compound & space group & functional & remark & result & experiment \\
\hline
KBaAs & P6$_{3}$/mmc & WC & - & average volume per atom 32.4 Å³/atom & - \\
CsCl-type RhIn & - & SCAN & - & density of states within about 0.2 eV of the Fermi energy 0.586 states/eV per atom; ⟨v$_{F}$⟩ 4.090 10⁵ m/s & - \\
SSb$_2$SeTe & #11 & r²SCAN+D3(BJ) & doubtful & distance from Sb to its farthest first-shell neighbor 3.153 Å & - \\
YIr$_{2}$Ga$_{2}$ & I4/mmm & MACE-MPA-0 (machine-learned potential) & - & lowest zone-center optical phonon frequency (negative if imaginary) 92.30 cm-1 & - \\
CuInTe2 & I-42d & HISS & - & average volume per atom 30.2 Å³/atom & volume = 29.33 Å³/atom (diffraction) \\
NaLi$_{2}$Se$_{3}$S$_{6}$ & Imm2 & MS1 & doubtful: it includes the strain energy of another functional's geometry & ΔE$_{mix}$ vs. Imm2 NaLi$_{2}$Se$_{9}$ and Imm2 NaLi$_{2}$S$_{9}$ 7.192 meV per atom & - \\
TiRhPdCu & Pmmm & LDA & - & average volume per atom 13.1 Å³/atom & - \\
Nb$_{6}$WAl & Pm$\bar{3}$ & PET-MAD-S 1.6 (machine-learned potential) & without LO-TO splitting & highest-frequency Γ mode without LO–TO splitting 270 cm-1 & - \\